DFT results

Crystal; Symmetry; Case; Theory; Remark; Result; lab value
LuPd2Ga2; I4/mmm; -; SevenNet-l3i5 (machine-learned potential); -; frequency of the lowest Γ-point optical mode (negative values denote imaginary frequencies) 65.43 cm-1; -
ZrV2CuN; P4/mmm; -; HSE06; -; frequency of the lowest Γ-point optical mode (negative values denote imaginary frequencies) 94.05 cm-1; -
K3H2F; Immm; at p = 1.5 GPa; optB88-vdW; -; calculated VBM–CBM gap 3.93 eV; -
1T-palladium diselenide; P-3m1; -; r2SCAN; -; frequency of the lowest Γ-point optical mode (negative values denote imaginary frequencies) 133.8 cm-1; -
A15 Nb3Rh; -; (111) in-plane biaxial strain of +1%; HSE06; -; average volume per atom 17.0 A^3/atom; unstrained Nb3Rh (Pm-3n): volume 16.73 Å³/atom (diffraction)
B19 TiPt; Pmma; -1% biaxial strain in the (001) plane; r2SCAN; -; "longest Ti–X distance (X = first-shell neighbor) 2.984 Å; ε_zz (z normal to the (001) plane) 0.762 %"; -
NaAg2InCl6; R3; -; WC; -; average volume per atom 23.6 A^3/atom; -
MgHf2O5; Cmcm; -; HISS; -; calculated lowest direct band-gap energy E_dir 7.304 eV; -
RbTaF6 (rubidium hexafluorotantalate(V)); Fm-3m; ε_[001] = +2%, uniaxial; r²SCAN+D3(BJ)-ATM; without LO-TO splitting; highest phonon wavenumber at q = 0 (without LO–TO splitting) 692 cm-1; -
hawleyite (cadmium monosulfide); -; -; RPA@r²SCAN; -; enthalpy of formation -0.86 eV atom⁻¹; formation enthalpy -148 kJ/mol, or -0.765 eV per atom (give or take 0.022, at 298 K, by oxide melt solution calorimetry)
Cs2Mg3Zr2S8; P-1; -; MACE-MPA-0+D3(BJ) (machine-learned potential); -; B_0 25 GPa; -
GaAlNP; R3m; +1% biaxial strain in the (0001) plane; r2SCAN; -; "a-axis lattice constant 3.554 Å; length of lattice vector c 17.28 Å; ρ_calc 3.733 g/cc; mean nearest-neighbour (NN) spacing 2.040 Å; shortest Ga–neighbor distance in the first coordination shell 2.135 Å; longest Ga–X distance (X = first-shell neighbor) 2.325 Å"; -